When Mg₂SrCs₂S₄ (C2/m, #12) (ε_biax = -1.6% in the (001) plane) is calculated with PBEsol (remark: without LO-TO splitting), the top optical phonon is 392 cm⁻¹. Experiment gives unstrained SiC (cubic, F-43m) a smallest direct gap of 6.0 eV (300 K). When SiC (P3m1, #156) (+3% equibiaxial strain in (112̄0), other strain components zero) is calculated with r²SCAN+D3(BJ)-ATM, the computed smallest direct gap is 3.120 eV. We ran r2SCAN on Zn₂RuLu (I4/mmm, #139) and found that its resistivity at 300 K is 16 μΩ cm. We ran r2SCAN on Al₃Ga₄PAs₆ (R3m, #160) and found that its mean electron mass is 0.09 electron masses. When scheelite-type ScVO4 (I41/a) (+1.5% biaxial strain in the (001) plane) is calculated with r2SCAN, the energy relative to the unstrained cell is 4.911 meV/atom and the mean in-plane stress, positive in tension is 4.873 GPa. When AuLa₂ (P3̄m1, #164) is calculated with HSE06, the energy of formation is -0.4 eV per atom. When InYAg₂I₆ (R3, #146) is calculated with r²SCAN+rVV10+SOC, the mean electron mass is 0.61 electron masses. We ran HISS on AlAuCa (P6̄2m, #189) and found that its volume is 22 Å³ per atom. We ran PET-OMat-S (machine-learned potential) on TiMnF₆ (R3̄, #148) (at the lattice parameters of MnNiF₆) (remark: without LO-TO splitting) and found that its top optical phonon is 618 cm⁻¹. When InYN₂ (I4₁/amd, #141) is calculated with PET-OMAD-S+D3(BJ) (machine-learned potential), the elastic constant C44 is 106.0 GPa, the Poisson's ratio (Hill average) is 0.254, the longitudinal speed of sound in a polycrystal is 6.441 km/s, the transverse speed of sound in a polycrystal is 3.697 km/s and the elastic Debye temperature is 517.5 K. We ran PET-OMat-S (machine-learned potential) on Al5As2Sb3 (R3m) and found that its bulk modulus is 55 GPa. Experiment gives YSi2 (phase not stated) a density of 4.35 g/cm³ (pycnometry). We ran r2SCAN on YSi₂ (C2/m, #12) and found that its density is 3.647 g/cm³, its mean distance to the nearest neighbour is 2.455 Å, its lattice constant a is 5.779 Å, its lattice constant b is 5.697 Å, its lattice constant c is 8.034 Å and its β of the conventional cell is 92.51 °. As measured, BeO (P63mc) has a volume of 6.90 Å³/atom (diffraction). We ran WC on BeO (F-43m) and found that its volume is 7 Å³ per atom. We ran r2SCAN on NiPd₂RuGe₂ (P4̄m2, #115) and found that its volume is 14 Å³ per atom. When Li2MgBr4 (Cmmm) is calculated with HSE06, the computed smallest direct gap is 5.830 eV. When ZrCo₂Ge₂ (I4/mmm, #139) (ε_biax = -0.8% in the (110) plane) is calculated with HSE06, the lowest optical phonon at the zone centre (negative if imaginary) is 149.3 cm⁻¹.